First-principles data

When monoclinic TiTe3 (space group P21/m) is calculated with vdW-DF3-opt1, the V/N is 26.6 Å³/atom.
When rhombohedral ThCdNAs (space group R-3m) (-0.75% uniaxial strain parallel to [11-20]) is calculated with HSE06, the V/N is 20.8 Å³/atom.
We ran HSE06 on rhombohedral Mg2GaBiO6 (space group R3) and found that its V/N is 10.9 Å³/atom.
When monoclinic Ta2CrMn2V (space group C2/m) is calculated with PET-OMat-S (machine-learned potential), the V/N is 13.8 Å³/atom.
When trigonal Be3Zn3S5Se (space group P3m1) ((0001) in-plane biaxial strain of +1%) is calculated with PET-MAD-S 1.6 (machine-learned potential), the V/N is 17.7 Å³/atom.
We ran PBEsol+D3(BJ) on NaIn3P2Se2 (space group P-4m2) and found that its V/N is 26.8 Å³/atom.
When KTlInTaSe4 (space group I222) is calculated with rev-vdW-DF2, the V/N is 30.7 Å³/atom.
When trigonal SrMgAg2Zn2 (space group P-3m1) is calculated with r²SCAN, the V/N is 21.7 Å³/atom.
We ran SCAN+rVV10 on rhombohedral CoIr3Sb4Te4 (space group R3) and found that its V/N is 21.1 Å³/atom.
We ran LDA on orthorhombic Pt2B (space group Pnnm) and found that its V/N is 12.6 Å³/atom.
We ran HSE06 on monoclinic K2CaTiS4 (space group P2/m) and found that its V/N is 23.6 Å³/atom.
We ran vdW-DF2 on tetragonal AgCuAl2Se4 (space group I-4) and found that its V/N is 25.7 Å³/atom.
When triclinic AlPSSe3 (space group P1) is calculated with r²SCAN+D3(BJ), the V/N is 24.9 Å³/atom.
We ran LDA on α-SnS (3 GPa) and found that its V/N is 21.4 Å³/atom. When SnS (Pnma) at ambient pressure is measured, the volume is 24.54 Å³/atom (diffraction).
When trigonal Ru2NiAl3 (space group P-3m1) (7.5 GPa) is calculated with HSE06, the V/N is 12.2 Å³/atom.
We ran HSE06 on rhombohedral GeTe (1.5 GPa) and found that its V/N is 26.5 Å³/atom. As measured, GeTe (Fm-3m) at ambient pressure has a volume of 27.16 Å³/atom (diffraction).
When cubic Ta3In (space group Pm-3n) (6 GPa) is calculated with HSEsol+SOC, the V/N is 17.6 Å³/atom.
We ran HSE06 on orthorhombic Ba2Au2Sn (space group Immm) ((100) in-plane biaxial strain of -3%) and found that its V/N is 29.5 Å³/atom.
We ran PBEsol on Na2Li2SnO4 (space group C2/m) and found that its V/N is 11.9 Å³/atom.
We ran PBEsol on tetragonal ZrTiAs (space group I4/mmm) (5 GPa) and found that its V/N is 16.7 Å³/atom.
We ran PBEsol on monoclinic Cs2Cd2SSe2 (space group C2/m) ((100) in-plane biaxial strain of -1%) and found that its V/N is 32.2 Å³/atom.
When tetragonal NbPdGa (space group I4mm) is calculated with SevenNet-l3i5 (machine-learned potential), the V/N is 16.0 Å³/atom.
When tetragonal TiVCo2Bi2 (space group P-4m2) is calculated with MS0 (remark: doubtful), the V/N is 18.0 Å³/atom.
We ran EAM (force field) on orthorhombic Ta2AlW6Ti3 (space group Imm2) and found that its V/N is 16.8 Å³/atom.